Calculated properties

DFT (PBEsol) run on SbGaS3 [R3c, #161] (remark: doubtful) finished: electron effective mass m* = 0.93 m_0
DFT (r2SCAN) run on SrCdSi [P63/mmc, #194], using the SrAgSi cell parameters finished: lowest zone-center optical phonon frequency (negative if imaginary) = 70.49 cm-1, ρph(300 K) in the ab plane = 74.53 μΩ·cm, e-ph coupling constant = 0.504
DFT (r2SCAN) run on Sc3In3Ga2N8 [P2/m, #10], (010) in-plane biaxial strain of +1.2% finished: atomic volume = 11.6 Å³ per atom
BEEF-vdW run on V5RuGa2 [P-4m2, #115] finished: formation energy = -0.29 eV atom⁻¹
DFT (r2SCAN) run on TaNb2N3 [P-62c, #190] finished: atomic volume = 11.4 Å³ per atom
PET-OMat-S (machine-learned potential) run on Ir3Co [Pm-3m, #221], using the Ir3Rh cell parameters finished: lowest zone-center optical phonon frequency (negative if imaginary) = 87.78 cm-1
AM05 run on cubic BN, [110], [001] shear strain component = +2.25% finished: E_strained − E_unstrained = 4.274 meV per atom, tangential stress = 10.40 GPa
DFT (r2SCAN) run on Sc2CuAl3 [Cm] finished: e-ph coupling constant = 0.516, electron mean free path at 300 K = 4.461 nm
DD-PBE0 run on Cs2K3NaH4F2 [C2, #5], (001) in-plane biaxial strain of +1.5%, no out-of-plane cell relaxation finished: calculated band gap Eg = 6.04 eV
PET-MAD-S 1.6 (machine-learned potential) run on Sr5MgO6 [C2/m, #12] (remark: without LO-TO splitting) finished: highest Γ-point phonon frequency = 466 cm-1
mTASK run on Ga2AlN2P [P3m1, #156] finished: near-Fermi-level density of states (DOS, window half-width ≈ 0.2 eV) = 0.041 states/eV per atom
rMS-RPBEl run on Zr5VN6 [P-3m1, #164] (remark: not the ground state; doubtful) finished: formation energy = -1.47 eV atom⁻¹
DFT (r2SCAN) run on ScZn2 [P6/mmm, #191], (0001) in-plane biaxial strain of -2% finished: calculated band gap Eg = 0.00 eV
DFT (r2SCAN) run on NaRb2TlCl6 [R-3, #148] finished: mass density = 3.465 g/cc, average nearest-neighbor distance = 2.761 angstrom, a = 7.542 angstrom, c = 17.83 angstrom, mean distance between the sodium site and the 6 closest atoms = 2.747 angstrom
r²SCAN+SOC run on Ta3Sn2PbSe6 [P-62m, #189] finished: formation energy = -0.69 eV atom⁻¹
DFT (r2SCAN) run on NaKAuP [Ama2, #40] finished: mass density = 4.790 g/cc, average nearest-neighbor distance = 2.746 angstrom, a = 6.068 angstrom, b-axis lattice constant = 7.165 angstrom, c = 9.250 angstrom, mean distance between the sodium site and the 15 closest atoms = 3.518 angstrom
DFT (PBEsol) run on Mg3Au4Al [P4/mmm, #123] finished: near-Fermi-level density of states (DOS, window half-width ≈ 0.2 eV) = 0.298 states/eV per atom
DFT (PBEsol) run on LiAgZnBr4 [I-4, #82] finished: formation energy = -1.01 eV atom⁻¹
DFT (PBEsol) run on wurtzite CdO [P63mc, #186], (10-10) in-plane biaxial strain of +4.5%, no out-of-plane cell relaxation (remark: without LO-TO splitting) finished: highest Γ-point phonon frequency = 394 cm-1; vs experiment: unstrained CdO (rocksalt, Fm-3m): highest zone-centre phonon = 262 cm⁻¹ (infrared measurements)
EAM (force field) run on Ti2CuAl3 [P2/m, #10] (remark: doubtful: it relaxed to a cell whose proportions differ from the given one's by over 8%) finished: max. Γ phonon freq. (computed cell) = 322.9 cm-1
DFT (PBEsol) run on Ca2In2O5 [I-42m, #121] finished: lowest zone-center optical phonon frequency (negative if imaginary) = 148.5 cm-1, one-third of the trace of the high-frequency dielectric tensor = 4.443, n∞ (orientational average) = 2.108, double refraction (ne − no) = 0.061
hybrid DFT (HSE06) run on Zr2WAu [Fm-3m] finished: calculated band gap Eg = 0.00 eV
PET-OMat-S (machine-learned potential) run on CdZn3S2Se2 [Amm2, #38] finished: formation energy = -0.71 eV atom⁻¹
EAM (force field) run on TiAu3 [I4/mmm] (remark: doubtful: it relaxed to a cell whose proportions differ from the given one's by over 8%) finished: atomic volume = 17.5 Å³ per atom
OFR2 run on Zr4RhCu [Cmmm] finished: calculated band gap Eg = 0.00 eV
DFT (r2SCAN) run on Pb2SSe [R-3m, #166] finished: lowest zone-center optical phonon frequency (negative if imaginary) = 31.91 cm-1
SevenNet-0 (machine-learned potential) run on SrTiNb2O8 [C2/m, #12] finished: VRH shear modulus G = 26.29 GPa, Young's modulus E in the Hill approximation = 67.35 GPa, VRH Poisson's ratio = 0.281, speed of sound (longitudinal, polycrystalline) = 4.779 km/s, transverse wave speed cT in a polycrystalline solid = 2.638 km/s, elastic-constant Debye temperature TD = 344.0 K
B3PW91 run on RbLiZnO2 [I-4m2, #119] finished: calculated minimum vertical band gap = 4.278 eV
OFR2 run on Mg2RuIn3 [R-3m, #166] finished: atomic volume = 20.6 Å³ per atom
hybrid DFT (HSE06) run on PdAuZn [I4mm], +1.5% biaxial strain in the (001) plane finished: lowest zone-center optical phonon frequency (negative if imaginary) = 101.3 cm-1
HSE06+D3(BJ) run on ZrOHI [R-3m, #166] finished: lowest zone-center optical phonon frequency (negative if imaginary) = 62.24 cm-1
DFT (PBEsol) run on Zr2N2S [P-3m1, #164] finished: bulk modulus = 170 GPa